Simulation summary

compound, space group, method, remark, K0 [GPa], experimental value
Cu2AsBr, R3m, PBE+D3, -, 53, -
Sr2ZrNbO6, P4/mmm, SevenNet-l3i5 (machine-learned potential), -, 160, -
In1 O7 Sc1 Si2, No. 5, MACE-MPA-0 (machine-learned potential), -, 150, -
MgAl2S2Se2, R-3m, PBE+D3(BJ), -, 39, -
Ni3SO6, R3, MACE-MPA-0 (machine-learned potential), not the ground state, 225, -
InGa3Se3S, P3m1, PET-OMAD-S+D3(BJ) (machine-learned potential), -, 38, -
WC-type NbN, P-6m2, DFT-PBEsol, -, 339, "NbN (hexagonal epsilon, P63/mmc): bulk modulus = 373 GPa (ceramic, 300 K, ultrasonic measurements)"
V2RuNiSi2, R3m, PET-OMat-S (machine-learned potential), -, 162, -
Ag3 Br2 Cl1, No. 164, DFT (r2SCAN), -, 47, -
nickel, -, revPBE, -, 186, bulk modulus = 187.6 GPa (0 K)
wurtzite InAs, P63mc, DFT-PBE, -, 48, "InAs (cubic, F-43m): bulk modulus = 58 GPa"
Br5 Cl1 Rb6, No. 12, SevenNet-l3i5 (machine-learned potential), -, 14, -
SnGeSi2O8, Pmmm, rigid-ion Morse (force field), -, 278, -
ordered Ga0.5Al0.5Sb, No. 156, DFT-PBE, -, 46, -
As1 Ga6 P5, No. 21, PET-OMat-S (machine-learned potential), -, 73, -
Ge4 Ni3 Pt1, No. 26, SevenNet-0 (machine-learned potential), -, 133, -